CuPt8Cr2Mg in P4/mmm by r2SCAN → largest local moment 3.13 μ_B, μ0M 0.00 T, unsigned degree of spin polarisation at EF 0.00 %, magnetic energy difference ΔE = E_other − EFM (lowest-energy other order) -16 meV per magnetic atom
orthorhombic Ga2Se3 in Imm2 by r²SCAN+rVV10 → V/N 24.8 A^3/atom [observed: Ga2Se3 (Cc): volume 24.56 Å³/atom (diffraction)]
Co3CsO6 in Cmcm by r2SCAN → largest local moment 0.89 μ_B, μ0M 0.00 T, magnetic energy difference ΔE = E_other − EFM (lowest-energy other order) -31 meV per magnetic atom
Zr3N4 in R-3m by r2SCAN → ε∞ (r2SCAN) 9.68
GaSbSe in Pbam by r²SCAN+D4 → formation energy -0.44 eV atom⁻¹
Sc5PtBi5PbSr12O36 (210) in P1 by r2SCAN (remark: may be polar) → surface energy σ 1.22 J/m2
CH3NH3TlGe2Cl6 in P1 by r²SCAN+rVV10 → volumetric mass density 3.10 g/cm^3, formation energy with respect to competing phases 33 meV atom⁻¹, atomisation energy per atom 3.39 eV atom⁻¹
Ti2YRbO6 in P4/mmm by PBEsol → V/N 14.7 A^3/atom